First-principles data

r²SCAN run on Y4S2TeSeH4 (space group No. 12) finished: low-frequency dielectric constant = 16.1
PBEsol run on Sc6Ga2O (space group Fm-3m) finished: Poisson's ratio from the Hill-averaged bulk and shear moduli = 0.264, isotropic aggregate VP = 5.903 km s⁻¹, aggregate shear-wave velocity VS = 3.341 km s⁻¹, elastic-constant Debye temperature TD = 422.0 K
TASK run on AuCuTlRbI4 (space group No. 5) finished: electron effective mass = 2.50 mₑ
PET-OMAD-S (machine-learned potential) run on Al2InSbAs2 (space group No. 71) finished: V/N = 21.4 Å^3/atom
LDA run on L12 TaRh3 (space group Pm-3m), -2.4% uniaxial strain along [001] finished: V/N = 13.9 Å^3/atom; vs measured: unstrained TaRh3 (Pm-3m): volume = 14.38 Å³/atom (diffraction)
LDA run on rock-salt indium monoselenide, +3% axial strain in the [001] direction finished: electronic DOS in a window of about ±0.2 eV centered on the Fermi energy = 0.442 states/eV per atom, mean Fermi velocity ⟨vF⟩ = 9.035 10⁵ m/s, energy difference ΔE with respect to the unstrained lattice = 3.581 meV per atom, uniaxial stress σ (positive in tension) = 1.480 GPa
B1WC run on pyroxene-type GaBiO3, -0.75% equibiaxial strain in (010) finished: calculated Eg (direct) = 3.136 eV
r²SCAN run on BiCa4SeSI (space group No. 119) finished: density ρ = 4.259 g/cm3, average nearest-neighbor distance = 3.009 Å, unit cell dimension a = 6.161 Å, lattice parameter c = 12.47 Å, avg. distance from Se to its 6 NNs = 3.147 Å, avg. distance from S to its 6 NNs = 3.042 Å
WC run on GaSbTe3 (space group P21/m) finished: calculated band gap = 0.00 eV
r²SCAN run on NbNi2 intermetallic (space group No. 63), +0.8% equibiaxial strain in (001) (remark: without LO-TO splitting) finished: highest phonon wavenumber at q = 0 (without LO–TO splitting) = 240 1/cm
LAK run on calcium platinum gold phosphide (Ca2PtAuP2) (space group No. 187), +1.5% equibiaxial strain in (001) finished: electronic DOS in a window of about ±0.2 eV centered on the Fermi energy = 0.219 states/eV per atom
PET-OMAD-S (machine-learned potential) run on W2Se5O (space group No. 139) finished: Voigt–Reuss–Hill shear modulus = 22.36 GPa, Young's modulus (Voigt–Reuss–Hill average) = 62.32 GPa, maximum zone-centre phonon frequency ω_max of the modelled cell = 671.6 1/cm, Poisson's ratio from the Hill-averaged bulk and shear moduli = 0.394
r2SCAN+SOC run on Al4GaNAs4 (space group No. 44), pressurized to 6 GPa finished: V/N = 18.8 Å^3/atom
MACE-MPA-0 (machine-learned potential) run on LaZrCo2Si2 (space group P-3m1) finished: frequency of the lowest Γ-point optical mode (negative values denote imaginary frequencies) = 91.36 1/cm
optB88-vdW run on barium gold silicide (BaAuSi3) (space group No. 107) finished: electronic DOS in a window of about ±0.2 eV centered on the Fermi energy = 0.263 states/eV per atom
PBEsol run on RhCu5 intermetallic (space group No. 65), under +3.6% shear between [100] and [001] (remark: without LO-TO splitting) finished: highest phonon wavenumber at q = 0 (without LO–TO splitting) = 269 1/cm
r²SCAN run on dititanium nitride (Ti2N) (space group No. 166) finished: V/N = 12.5 Å^3/atom; vs measured: Ti2N (I41/amd): volume = 12.58 Å³/atom (diffraction)
SOGGA run on Ca2NaPO (space group No. 123) finished: V/N = 18.4 Å^3/atom
PBEsol run on HgGeO3 (space group No. 167) finished: Voigt–Reuss–Hill shear modulus = 91.70 GPa, Young's modulus (Voigt–Reuss–Hill average) = 237.1 GPa, maximum zone-centre phonon frequency ω_max of the modelled cell = 681.0 1/cm, Poisson's ratio from the Hill-averaged bulk and shear moduli = 0.293, isotropic aggregate VP = 5.615 km s⁻¹, aggregate shear-wave velocity VS = 3.040 km s⁻¹
PBEsol run on chalcopyrite silver aluminum telluride, +1.6% (110) biaxial strain, out-of-plane dimension fixed (remark: doubtful) finished: low-frequency dielectric constant = 11.2
LDA run on strontium platinum oxide (Sr2PtO4) (space group No. 74) finished: calculated Eg (direct) = 1.096 eV
LDA run on open-framework silicon (Si24) finished: V/N = 21.2 Å^3/atom; vs measured: Si (Fd-3m): volume = 20.02 Å³/atom (298 K, diffraction)
r²SCAN run on cesium sodium zirconium fluoride (CsNaZrF6) (space group No. 149) finished: V/N = 20.8 Å^3/atom
r²SCAN run on delafossite PdCoO2 (space group R-3m), +1.5% uniaxial strain along [1-100], other dimensions held finished: average nearest-neighbor distance = 1.925 Å, shortest Pd–X distance (X in the first shell) = 2.004 Å, distance from palladium to the furthest atom in its first coordination sphere = 2.004 Å
PBEsol run on La2AgC (space group R-3m) finished: elastic stiffness constant C13 = 41.58 GPa, elastic stiffness constant C33 = 103.2 GPa, elastic stiffness constant C44 = 25.00 GPa, Drude plasma energy ħω_p averaged over directions = 3.171 eV, in-plane Drude plasma frequency = 3.719 eV, ħω_p,c = 1.579 eV
PBEsol run on AuScTe2 (space group I-42d) (remark: doubtful) finished: hole effective mass mh* harmonically averaged over directions = 1.065 mₑ
mBJ run on magnesium boron nitride (Mg3BN3) (space group No. 123) (remark: doubtful) finished: hole effective mass mh* harmonically averaged over directions = 1.034 mₑ
HSE12s run on TiNiAs (space group P63/mmc) finished: electronic DOS in a window of about ±0.2 eV centered on the Fermi energy = 0.298 states/eV per atom
PBEsol run on europium palladium germanide (EuPdGe3) (space group No. 107), in the unit cell of EuNiGe3 finished: net magnetic moment μ = 1.34 μ_B/atom
BLYP+D3 run on arsenic oxychloride (AsOCl) (space group No. 129) (remark: doubtful) finished: hole effective mass mh* harmonically averaged over directions = 1.216 mₑ
r²SCAN run on lanthanum indium silicide (LaInSi) (space group No. 194) finished: E_f = -0.59 eV/atom
rMS-RPBEl run on CaIn2O4 (space group P21/m) finished: V/N = 14.7 Å^3/atom